formula & space group & case & method & remark & result & experiment \\
\hline
TlF & P4/nmm & at 1.5 gigapascals & LDA & - & lowest zone-center optical phonon frequency (negative if imaginary) 43.72 cm⁻¹ & - \\
Ru$_{5}$PdSi$_{4}$ & P4/mmm & - & PBEsol & - & electron-phonon resistivity at 300 K 19.2 micro-ohm cm & - \\
MgGa$_{2}$Se$_{3}$Te & P1 & - & SevenNet-0+D3(BJ) (machine-learned potential) & without LO-TO splitting & top zone-centre optical mode 276 cm⁻¹ & - \\
Hf$_{4}$CuC$_{2}$S & P$\bar{6}$m2 & - & BEEF-vdW & - & cell volume per atom 15.4 Å³/atom & - \\
ordered Mg$_{0.25}$Cd$_{0.75}$Se & P$\bar{4}$3m & - & PET-OMAD-S (machine-learned potential) & - & formation energy from the elements -0.73 eV/atom & - \\
PbSnS$_{2}$ & Pmc2$_{1}$ & - & rVV10 & - & formation energy from the elements -0.65 eV/atom & - \\
Ba$_{6}$S$_{5}$ & C2/m & - & optB88-vdW & doubtful: it includes the strain energy of another functional's geometry & formation energy from the elements -2.13 eV/atom & - \\
MgCuZn$_{2}$ & P4/mmm & - & PBEsol & - & density of electronic states g(E) within roughly 0.2 eV on either side of the Fermi level 0.246 states/eV per atom; avg. Fermi velocity v$_{F}$ 10.95 10⁵ m/s; G$_{VRH}$ 33.81 GPa; Young's modulus (Voigt–Reuss–Hill average) 88.97 GPa; C$_{11}$ 105.5 GPa; C$_{12}$ 78.04 GPa & - \\
BaMgLa$_{2}$O$_{5}$ & Immm & - & r²SCAN+D3(BJ)-ATM & - & hole effective mass (harmonic mean over directions) 2.036 m0 & - \\
A-La$_{2}$O$_{3}$ & - & - & r2SCAN & without LO-TO splitting & top zone-centre optical mode 442 cm⁻¹ & highest zone-centre phonon 408 cm⁻¹ (single crystal, Raman spectroscopy) \\
CrB-type ScSi & - & at 7.5 gigapascals & HSEsol & - & density of electronic states g(E) within roughly 0.2 eV on either side of the Fermi level 0.377 states/eV per atom; avg. Fermi velocity v$_{F}$ 5.956 10⁵ m/s & - \\
TaB$_{2}$F$_{8}$ & C2/m & fixed VB$_{2}$F$_{8}$ cell & rVV10 & - & theoretical band gap E$_{g}$ 0.00 eV & - \\
RbIn$_{4}$I$_{5}$ & I4/m & - & HSE06 & - & theoretical band gap E$_{g}$ 2.41 eV & - \\
PtZn$_{2}$Al & P6$_{3}$/mmc & - & PET-OMat-S (machine-learned potential) & without LO-TO splitting & top zone-centre optical mode 339 cm⁻¹ & - \\
ordered Sn$_{0.125}$Si$_{0.875}$ & Cm & biaxially strained by -1.6% in the (001) plane & SCAN & - & theoretical band gap E$_{g}$ 0.29 eV & - \\
K2PbHfTe4 & P2/m & - & HSE06 & - & theoretical minimum direct band gap 1.009 eV & - \\